InRuO₃ (#62) by GGA-PBEsol => volume 11.0 Å³ per atom
Sn₄Pb₂STe₅ (#156), uniaxial strain ε = -1.5% along [112̄0] by HSE => volume 31.8 Å³ per atom
InBiSe₂ (#160), uniaxial strain ε = +1.5% along [11̄00] by rVV10 => volume 30.8 Å³ per atom
UV₂ (#227) by PBEsol+SOC => volume 15.6 Å³ per atom
NiPt₃ (#123) by PET-OMat-S (machine-learned potential) (remark: not the ground state) => volume 14.4 Å³ per atom
kesterite Cu₂ZnSnSe₄, uniaxial strain ε = -1% along [100] by PET-OMat-S (machine-learned potential) => volume 23.8 Å³ per atom [experiment: unstrained Cu2ZnSnSe4 (I-42m): volume 22.93 Å³/atom (diffraction)]
LiCa₂AgCl₆ (#146), under 1.5 GPa by r²SCAN => volume 23.5 Å³ per atom
Nb₂AuC (#194), biaxially strained by +3% in the (112̄0) plane by r²SCAN => volume 15.5 Å³ per atom
ordered Zr₀.₅Ti₀.₅Co (#225), biaxially strained by -2.4% in the (111) plane by N12 => volume 14.2 Å³ per atom
C₇H₄I₂Se (#11) by HSE06+D3(BJ) => volume 15.4 Å³ per atom
Ag₂BiSbO₄ (#5) by DFT-LDA (remark: doubtful: it relaxed to a cell whose proportions differ from the given one's by over 8%) => volume 15.7 Å³ per atom
Ta₄CoNi (#22) by r²SCAN => volume 15.4 Å³ per atom
Mg₂Pb₃S₃Se₂ (#44), under 2 GPa by r²SCAN => volume 23.6 Å³ per atom
L11 AgSbTe₂ by SevenNet-l3i5 (machine-learned potential) => volume 28.7 Å³ per atom [experiment: AgSbTe2 (P4/mmm): volume 27.91 Å³/atom (293 K, diffraction)]
YScGaN3 (Imm2) by r²SCAN => volume 12.0 Å³ per atom
Mn3ZnSeTe3 (P3m1) by PET-OMat-S (machine-learned potential) => volume 29.9 Å³ per atom
SrB₂O₃F₂ (#157) by GGA-PBEsol => volume 9.8 Å³ per atom
CaTlO₆I (#149) by rSCAN => volume 14.1 Å³ per atom
NaCl-type YAs by MS2 => volume 24.4 Å³ per atom [experiment: volume 24.21 Å³/atom (diffraction)]
Mg4SnSiO8 (P3m1) by BLYP+D3 => volume 11.7 Å³ per atom
Ta2VSnSe8 (P3m1) by r2SCAN+rVV10 => volume 23.1 Å³ per atom
WCu₃ (#225), biaxially strained by -2.4% in the (001) plane by r²SCAN => volume 12.6 Å³ per atom
Ca₂VO₄ (#139) by MACE-MPA-0 (machine-learned potential) => volume 12.4 Å³ per atom
La3Pt2O7 (I4/mmm) by r2SCAN+rVV10 => volume 14.0 Å³ per atom
Ti₆W₅Co (#71) by GGA-PBEsol => volume 15.0 Å³ per atom
Mg₄Zn₄S₇Se (#156), biaxially strained by -3% in the (101̄0) plane by r²SCAN => volume 20.8 Å³ per atom
In2Al3As3Sb2 (Imm2), +1% biaxial strain in the (001) plane by HSE => volume 27.7 Å³ per atom
CoIn₂ (#70), uniaxial strain ε = +0.75% along [001] by HISS => volume 17.7 Å³ per atom [experiment: unstrained CoIn2 (Fddd): volume 18.46 Å³/atom (diffraction)]
C₁₀H₆Se₂ (#2), under 0.5 GPa by r2SCAN+D3(BJ) => volume 11.2 Å³ per atom [experiment: C10H6Se2 (P-1) at ambient pressure: volume 12.25 Å³/atom (298 K, diffraction)]
InSbSeTe2 (R3m), at 8 GPa by rev-vdW-DF2 => volume 26.1 Å³ per atom
MgCo₂B₂ (#139) by TM => volume 9.5 Å³ per atom
Hf₂Ge (#140) by SevenNet-l3i5 (machine-learned potential) => volume 19.4 Å³ per atom